Simulation summary

Calculations on Sr2Zr2P3Cl3 (Amm2, no. 38) with PET-OMAD-S (machine-learned potential) (remark: without LO-TO splitting) yield a highest zone-center phonon frequency of 400 cm-1.
Calculations on WGe (P-6m2) with DFT-PBEsol (remark: without LO-TO splitting) yield a highest zone-center phonon frequency of 285 cm-1.
Calculations on ordered Cd0.5Zn0.5O (P3m1, no. 156) with DFT-PBE (remark: without LO-TO splitting) yield a highest zone-center phonon frequency of 509 cm-1.
Calculations on PtZnGe2 (P-3m1, no. 164) with PET-OMAD-S (machine-learned potential) (remark: without LO-TO splitting) yield a highest zone-center phonon frequency of 248 cm-1.
With PET-OMat-S+D3(BJ) (machine-learned potential), we obtain for YAlGa2N4 (Pm, no. 6) (remark: without LO-TO splitting) a highest zone-center phonon frequency of 717 cm-1.
With DFT-PBEsol, we obtain for a 2D form of ordered Hf0.5Zr0.5O2 (-1% uniaxial strain in its plane, at right angles to a shortest lattice vector) (remark: without LO-TO splitting) a highest zone-center phonon frequency of 646 cm-1.
With PET-OMat-S (machine-learned potential), we obtain for ScTaFeCo (P4mm, no. 99) (remark: without LO-TO splitting) a highest zone-center phonon frequency of 262 cm-1.
Calculations on CoNi2Fe2 (R3m, no. 160) with PET-OMat-S (machine-learned potential) (remark: without LO-TO splitting) yield a highest zone-center phonon frequency of 283 cm-1.
With PBE+D3, we obtain for Sb2STe2 (R3m) (at 6 GPa) (remark: without LO-TO splitting) a highest zone-center phonon frequency of 223 cm-1.
Experiment gives unstrained CdTe (F-43m) a highest zone-centre phonon of 141 cm⁻¹ (Raman scattering). With Stillinger-Weber (force field), we obtain for zinc-blende CdTe (F-43m) (+3.6% uniaxial strain along [001]) (remark: without LO-TO splitting) a highest zone-center phonon frequency of 168 cm-1.
Calculations on PbFCl-type BaFI with DFT-PBE (remark: without LO-TO splitting) yield a highest zone-center phonon frequency of 237 cm-1.
With PET-OMat-S (machine-learned potential), we obtain for IrCo2Si6 (Immm, no. 71) (remark: without LO-TO splitting) a highest zone-center phonon frequency of 397 cm-1.